{"formula": "Sn6Mn6Zr", "sg": "P6/mmm, no. 191", "xc": "PBEsol", "average volume per atom [Å3/atom]": 16.7}
{"formula": "AuLi3", "sg": "Fm-3m, no. 225", "xc": "LDA", "average volume per atom [Å3/atom]": 14.2, "experimental value": "volume = 15.64 Å³/atom (diffraction)"}
{"formula": "In4SbAs3", "sg": "P-43m", "case": "+3% biaxial strain in the (001) plane", "xc": "MACE-MPA-0 (machine-learned potential)", "average volume per atom [Å3/atom]": 31.9}
{"formula": "rutile germanium(IV) oxide", "sg": "P42/mnm, no. 136", "xc": "PBE", "average volume per atom [Å3/atom]": 10.0, "experimental value": "volume = 9.20 Å³/atom (diffraction)"}
{"formula": "TiMo3N4", "sg": "P-3m1", "case": "-1% biaxial strain in the (0001) plane", "xc": "LDA", "average volume per atom [Å3/atom]": 9.4}
{"formula": "Sn2Ag3Ni3", "sg": "Pmm2, no. 25", "case": "+1.6% strain applied along the [001] axis", "xc": "PBE", "average volume per atom [Å3/atom]": 16.3}
{"formula": "CuPt-ordered In2PAs", "xc": "PBEsol", "average volume per atom [Å3/atom]": 26.8}
{"formula": "aluminum orthoniobate", "sg": "P21/c, no. 14", "case": "P = 9 GPa", "xc": "PBEsol", "average volume per atom [Å3/atom]": 9.1}
{"formula": "ilmenite-type MnCoO3", "case": "+3% strain applied along the [0001] axis", "xc": "PBEsol", "average volume per atom [Å3/atom]": 9.2}
{"formula": "Ti3SrBa2O9", "sg": "Cmmm, no. 65", "case": "-1% equibiaxial strain in (001)", "xc": "r2SCAN", "average volume per atom [Å3/atom]": 12.4}
{"formula": "KLiTa2O6", "sg": "Cmmm", "xc": "SevenNet-0 (machine-learned potential)", "average volume per atom [Å3/atom]": 12.7}
{"formula": "Mo2SeTe3", "sg": "P3m1, no. 156", "xc": "rVV10", "average volume per atom [Å3/atom]": 25.2}
{"formula": "iron monosilicide", "sg": "P63/mmc, no. 194", "xc": "RPBE", "average volume per atom [Å3/atom]": 16.0}
{"formula": "rubidium silver bismuth chloride", "sg": "P4/mmm, no. 123", "case": "P = 8 GPa", "xc": "PET-MAD-S 1.6 (machine-learned potential)", "average volume per atom [Å3/atom]": 26.3}
{"formula": "zirconium thallium carbide", "sg": "P63/mmc, no. 194", "case": "+1.5% equibiaxial strain in (11-20)", "xc": "PBEsol", "average volume per atom [Å3/atom]": 18.4}
{"formula": "NiCdCu3Se4", "sg": "P-43m, no. 215", "xc": "SevenNet-0 (machine-learned potential)", "average volume per atom [Å3/atom]": 21.5}